Simulation summary

## cubic Cs2KCrH6 [Fm-3m]
DFT-r2SCAN results
Pugh's ratio B/G: 1.53
compressional wave velocity: 3.50 km/s
shear-wave speed cs: 2.07 km/s
average sound velocity: 2.29 km/s
Debye temperature: 262 K
κ_min: 0.62 W m⁻¹ K⁻¹

## mottramite (lead copper vanadate hydroxide)
DFT-HSE06 results
theoretical Eg: 3.68 eV

## tetragonal WNi9Si2 [P4/mmm]
DFT-r2SCAN results
mean Bader charge on tungsten atoms: 0.84 e
mean Bader charge on nickel atoms: -0.17 e
mean Bader charge on silicon atoms: 0.36 e

## CaAuZn2Sn [I4mm]
DFT-r2SCAN results
optical dielectric constant (real part, 633 nm): 1.5
imaginary part of the dielectric function at 633 nm: 22

## rhombohedral Y3CrO6 [R-3]
DFT-HSE06 results
theoretical min. direct gap: 4.85 eV

## monoclinic C13H14Br2Ti [C2/c]
r2SCAN+rVV10 results
mean Bader charge on titanium atoms: 1.79 e
mean Bader charge on carbon atoms: -0.12 e
mean Bader charge on hydrogen atoms: 0.07 e
mean Bader charge on bromine atoms: -0.61 e

## trippkeite (copper(II) metaarsenite)
r2SCAN shifted to the HSE06 gap results
refractive index extrapolated to infinite wavelength: 1.89
ion-clamped dielectric constant: 3.56
refractive index at 589 nm: 1.93
Δn(λ → ∞): 0.111
optical birefringence at 589 nm: 0.115
νd: 28
experiment: refractive index 1.9 (in the basal plane, mineral optics in visible light)

## Ba2Pd6SiSb [R-3m]
DFT-r2SCAN results
modulus of rigidity (G): 14.3 GPa
elastic modulus: 40.5 GPa
negative ratio of transverse to axial strain: 0.42
ρ_calc: 7.73 g/cm3
bulk modulus: 84.4 GPa
universal anisotropy factor AU: 15